First-principles data

crystal & symmetry & system & method & remark & result & lab value \\
\hline
rock-salt GaN & - & - & WC & - & calculated smallest direct gap 2.560 eV & GaN (P63mc): band gap 3.4 eV (bulk) \\
ordered Mg0.25Cd0.5Hg0.25S & Pm & +1.2% [001] uniaxial strain & DFT-r2SCAN & - & cell volume per atom 24.9 Å^3/atom & - \\
Be1 Mg1 Se2 & P-4m2 & - & MACE-MPA-0 (machine-learned potential) & without LO-TO splitting & ω_max(Γ) 486 1/cm & - \\
Bi1 In2 S6 Sb1 & Pmn21 & - & DFT-HSE06 & - & lattice constant a 3.888 Å; unit-cell parameter b 9.378 Å; lattice parameter c 13.64 Å; crystal density 5.027 g/cc; average nearest-neighbor distance 2.550 Å; minimum distance from S to its nearest neighbors 2.461 Å & - \\
Ag1 Se3 Ta1 & Cmcm & constrained to the AgTaS3 lattice & DFT-PBEsol & - & density of states within about 0.2 eV of the Fermi energy 0.130 states/eV per atom & - \\
Sr2LaCu & P4mm & - & DFT-r2SCAN & - & crystal density 4.183 g/cc; average nearest-neighbor distance 3.333 Å; lattice constant a 3.810 Å; lattice parameter c 10.33 Å; average distance from the Sr site to its first coordination shell 4.003 Å & - \\
Cd2SiGeP4 & I-4 & - & DFT-PBEsol & - & E_form -0.15 eV per atom & - \\
ZrTiPdPtSi2 & I212121 & - & DFT-PBEsol & - & electron band mass 0.54 mₑ & - \\
I1 La1 O1 & P4/nmm & - & HSE06+D3(BJ) & - & calculated band gap 4.63 eV & optical gap 4.82 eV (powder, diffuse reflectance edge) \\
AlTe & Fm-3m & +1.5% uniaxial strain along [001] & MS-PBEl & - & density of states within about 0.2 eV of the Fermi energy 0.430 states/eV per atom; mean magnitude of the group velocity on the Fermi surface 10.06 10⁵ m/s; strain energy per atom 1.485 meV per atom; σ (uniaxial, tension positive) 1.399 GPa & - \\
orthorhombic LaScO3 & Pnma & - & DFT-r2SCAN & - & calculated smallest direct gap 4.497 eV & band gap 6.0 eV (onset of optical conductivity) \\
In2 Sn1 Te4 & R-3m & - & rVV10 & - & lowest zone-center optical phonon frequency (negative if imaginary) -28.47 1/cm & - \\